DFT results

Pb2Hg4Se3S3 in P1 by PBEsol (remark: doubtful: it relaxed to a cell whose proportions differ from the given one's by over 8%) => atomic volume 28.7 Å^3/atom
Ca4Zn3CdSi4 in Imm2 by r2SCAN => density of states N(E) averaged over approximately E_F ± 0.4 eV 0.232 states/eV per atom, maximum phonon frequency at Γ (simulation cell) 345.2 cm^-1
tetragonal AlCu2Ti in P4mm by r2SCAN => formation energy -0.22 eV per atom
hexagonal HgMg3O4 in P-6m2 by HSE06 => theoretical E_g^dir 1.117 eV
orthorhombic LiNaO in Cmmm by MACE-MPA-0+D3(BJ) (machine-learned potential) => maximum phonon frequency at Γ (simulation cell) 616.0 cm^-1
SrP in P-6m2 by HSE06 => theoretical energy gap 1.20 eV
monoclinic BiLi2LuTe4 in P2/m by r2SCAN => atomic volume 29.0 Å^3/atom
Cd3Se2Te in P3m1 by Stillinger-Weber (force field) => lowest zone-centre optic mode frequency (negative when imaginary) 52.04 cm^-1
CuAlS2 in P-4m2 by N12-SX => theoretical energy gap 2.94 eV; vs observed: CuAlS2 (I-42d): band gap = 3.58 eV (single crystal, A exciton series limit, low temperature, exciton reflectivity)
trigonal CsF6GaZn in P312 by SevenNet-l3i5 (machine-learned potential) (remark: without LO-TO splitting) => ω_max(Γ) 473 cm^-1
CaZn3Te4 in P-4m2 by PET-OMAD-S (machine-learned potential) (remark: without LO-TO splitting) => ω_max(Γ) 240 cm^-1
trigonal La4O9Sc2 in P-3m1 by PBEsol => theoretical E_g^dir 2.816 eV
A15 PtV3 in Pm-3n by PBEsol => atomic volume 13.4 Å^3/atom; vs observed: volume = 13.95 Å³/atom (diffraction)
BaMgPd2Zn2 in P-3m1, +1% biaxial strain in the (11-20) plane, other dimensions held by PBEsol (remark: without LO-TO splitting) => ω_max(Γ) 238 cm^-1
CsK3RbF5 in Cm by r2SCAN50+SOC => theoretical energy gap 11.32 eV
Ni3V2O8 in P-1 by MS0 (remark: doubtful: it includes the strain energy of another functional's geometry) => formation energy -1.88 eV per atom